PBEsol+DMFT predicts that SrNiTeO6 in P312 has a largest local d moment surviving at long times in the paramagnet of 0.025 μ_B and a largest unscreened (instantaneous) d-shell local moment of 1.175 μ_B.

hybrid DFT (HSE06) gives ScHfNi2 in Cmmm an electronic DOS in a window of about ±0.4 eV centered on the Fermi energy of 0.578 states/eV per atom.

DFT (r2SCAN) predicts that NaAuS2 in P4/mbm has a hole effective mass mh* harmonically averaged over directions of 0.964 m0.

HISS predicts that Ti3N in R-3c has an electronic DOS in a window of about ±0.2 eV centered on the Fermi energy of 0.476 states/eV per atom.

hybrid DFT (HSE06) predicts that Rb2Cs2OBr2 in I4/mmm has a formation enthalpy of -1.48 eV/atom.

LDA+U predicts that α-CuGaO2 (remark: doubtful: it includes the strain energy of another functional's geometry) has a relative energy vs. the P63/mmc polymorph of -0.07 meV per atom.

As measured, PbO2 (P42/mnm) has a volume of 13.87 Å³/atom (diffraction). WC predicts that pyrite-type PbO2 has a volume of 13.3 Å³ per atom.

DFT (PBEsol) predicts that In2Ga3Al2As7 in R3m has a calculated VBM–CBM gap of 0.00 eV.